DFT-r2SCAN predicts that LaGdI₆ (R3, #146) has a mean atomic volume of 49.0 A^3/atom.
DFT-PBE predicts that Rb2MgPb4 (Cmc21) has a mean atomic volume of 44.3 A^3/atom.
r2SCAN+rVV10 gives Cu₂Cr₅Se₈ (R-3m, #166) a mean atomic volume of 19.3 A^3/atom.
DFT-r2SCAN gives TlOs2O4(PO4) (P1) a mean atomic volume of 13.6 A^3/atom.
DFT-r2SCAN predicts that Os₉Ir (R3m, #160) has a mean atomic volume of 14.1 A^3/atom.
DFT-r2SCAN gives Ru₂Rh (P6₃/mmc, #194) a mean atomic volume of 13.6 A^3/atom.
DFT-r2SCAN predicts that Li2GeTeO6 (P-31c) has a mean atomic volume of 10.4 A^3/atom.
DFT-HSE06 predicts that LiNiF₄ (P-42₁m, #113) has a mean atomic volume of 10.5 A^3/atom.
DFT-r2SCAN predicts that LiBC4N4 (P-43m) has a mean atomic volume of 17.3 A^3/atom.
DFT-r2SCAN gives TaNb₅Si₄ (P4/m, #83) a mean atomic volume of 15.8 A^3/atom.
As measured, Sm2O3 (C2/m) has a volume of 14.97 Å³/atom (diffraction). DFT-r2SCAN predicts that Sm₂O₃ (P-3m1, #164) has a mean atomic volume of 14.7 A^3/atom.
Experimentally, KNbS2 (P63/mmc) has a volume of 19.65 Å³/atom (diffraction). DFT-r2SCAN gives KNbS₂ (P-6m2, #187) a mean atomic volume of 20.1 A^3/atom.
DFT-r2SCAN gives SrAuSi₃ (I4mm, #107) a mean atomic volume of 19.4 A^3/atom.
r2SCAN+U predicts that RbV₃O₆ (C2/m, #12) has a mean atomic volume of 15.1 A^3/atom.
In experiments on K2SiF6 (Fm-3m), the volume is 14.47 Å³/atom (diffraction). r2SCAN+rVV10 gives cubic K₂SiF₆ (Fm-3m, #225) a mean atomic volume of 13.9 A^3/atom.
r2SCAN+rVV10 predicts that Cr₃TeI₃Br₄ (P3m1, #156) has a mean atomic volume of 28.9 A^3/atom.
DFT-r2SCAN gives LiLuO₂ (I4₁/amd, #141) a mean atomic volume of 11.9 A^3/atom.
DFT-PBE gives Bi4O3(PO4)2 (P1) a mean atomic volume of 15.3 A^3/atom.
r2SCAN+U+rVV10 predicts that Fe₃Br₅F (P31m, #157) has a mean atomic volume of 24.4 A^3/atom.
Measurements on As (Cmce) find a volume of 22.43 Å³/atom (diffraction). DFT-r2SCAN predicts that As (R-3m) has a mean atomic volume of 28.4 A^3/atom.
DFT-r2SCAN gives Zr₂As (I4/mcm, #140) a mean atomic volume of 19.8 A^3/atom.
DFT-HSE06 predicts that Hg₃BeTe₄ (P-43m, #215) has a mean atomic volume of 31.6 A^3/atom.
DFT-r2SCAN gives Lu₂MnPt₂ (P4/mbm, #127) a mean atomic volume of 20.2 A^3/atom.
DFT-r2SCAN predicts that NaBaVO₄ (Cmcm, #63) has a mean atomic volume of 16.0 A^3/atom.
Experimentally, MnRuAs (P-62m) has a volume of 14.76 Å³/atom (diffraction). DFT-PBE gives MnRuAs (P-62m, #189) a mean atomic volume of 14.8 A^3/atom.
DFT-r2SCAN gives Tm₃AlS₆ (R3, #146) a mean atomic volume of 23.4 A^3/atom.
r2SCAN+rVV10 gives Rb₂HfO₃ (Cmcm, #63) a mean atomic volume of 18.9 A^3/atom.
r2SCAN+rVV10 predicts that Rb3Sb7 (R-3) has a mean atomic volume of 41.3 A^3/atom.
r2SCAN+rVV10 gives UPd₂Ge₂ (I4/mmm, #139) a mean atomic volume of 18.2 A^3/atom.
DFT-r2SCAN predicts that Tm₂CuO₄ (Cmce, #64) has a mean atomic volume of 12.0 A^3/atom.
DFT-r2SCAN gives TaWB2 (Amm2) a mean atomic volume of 10.8 A^3/atom.
DFT-r2SCAN predicts that Ba₂B₆O₁₁ (Pc, #7) has a mean atomic volume of 11.0 A^3/atom.